Crystal & Space group & Case & measured & Method & Remark & Result \\
\hline
strontium hafnium oxide (SrHfO$_3$) & Cmcm & uniaxially strained by +1% along [100], zero transverse strain & - & PBE & - & energy difference ΔE with respect to the unstrained lattice 1.109 meV per atom; uniaxial tensile stress (negative in compression) 2.799 GPa \\
SrZrN2 & R-3m & -2.4% biaxial strain in the (0001) plane, other dimensions held & - & LDA & - & energy difference ΔE with respect to the unstrained lattice 23.78 meV per atom; mean biaxial stress (tension positive) -11.47 GPa \\
tungsten chromium oxide (WCr$_3$O$_8$) & Pm & - & - & PBEsol & doubtful: it includes the strain energy of another functional's geometry & formation enthalpy -1.98 eV per atom \\
copper chromium hafnium selenide (CuCrHfSe$_4$) & P2/m & +1% uniaxial strain parallel to [001] & - & PET-OMat-S (machine-learned potential) & - & cell volume per atom 21.0 Å^3/atom \\
manganese boride (MnB) & Cmcm & - & a = 3.01, b = 7.639, c = 2.942 Å (single crystal, single-crystal X-ray diffraction, on the paper's own axes); MnB (Pnma): density 6.2 g/cm³ (288 K) & PBE & - & theoretical density 6.566 g/cm3; avg. NN distance r$_{NN}$ 1.987 Å; lattice constant a 2.962 Å; unit cell dimension b 7.595 Å; c-axis lattice parameter 2.957 Å; mean distance between the manganese site and the 7 closest atoms 2.175 Å \\
RuNi$_3$GeSi$_3$ & Pm & - & - & PBEsol & - & theoretical density 7.183 g/cm3; avg. NN distance r$_{NN}$ 2.320 Å; lattice constant a 5.438 Å; unit cell dimension b 3.073 Å; c-axis lattice parameter 6.004 Å; lattice angle β of the conventional cell 90.16 degrees \\
TiSiO4 & C2 & - & - & rigid-ion Morse (force field) & without LO-TO splitting & maximum zone-center phonon frequency (no LO-TO splitting) 1066 cm^-1 \\
Y2Sc2AlN5 & Cm & -3.6% uniaxial strain along [100], other dimensions held & - & PBEsol & doubtful: the gap is so narrow that the bands may be inverted & average electron effective mass 0.24 mₑ \\
Sb2SSeTe & - & sheet, strained +3% along both in-plane axes & - & PBE+D3(BJ) & doubtful & ionization potential 5.04 eV \\
platinum boride (Pt$_3$B) & Pnma & - & - & SevenNet-0 (machine-learned potential) & - & formation enthalpy -0.15 eV per atom \\
Ge13Si3 & P3m1 & - & - & r2SCAN & doubtful: it includes the strain energy of another functional's geometry & formation enthalpy 0.02 eV per atom \\
gallium aluminum nitride (GaAl$_2$N$_3$) & Cm & Cm-ordered, unlike-pair fraction 44% & - & PET-OMAD-S (machine-learned potential) & - & cell volume per atom 10.8 Å^3/atom \\
VS2 & P63/mmc & - & - & PBE+D3(BJ) & - & formation enthalpy -1.00 eV per atom \\
scandium aluminum indium oxide (ScAlIn$_2$O$_6$) & R3 & -1.2% (10$\bar{1}$0) biaxial strain & - & r2SCAN & - & energy difference ΔE with respect to the unstrained lattice 3.470 meV per atom; mean biaxial stress (tension positive) -3.823 GPa \\
ordered Ge$_{0.5}$Sn$_{0.5}$O & P4mm & with the lattice vectors of CdSnO$_2$ & - & r2SCAN+rVV10 & - & average electron effective mass 0.28 mₑ \\
chromium oxide (CrO$_3$) & Ama2 & - & optical gap 2.0 eV & GW (G0W0 from PBE) & doubtful: the step to a band edge, which was taken from another method's bands, may not hold here & computed band-gap energy 3.99 eV \\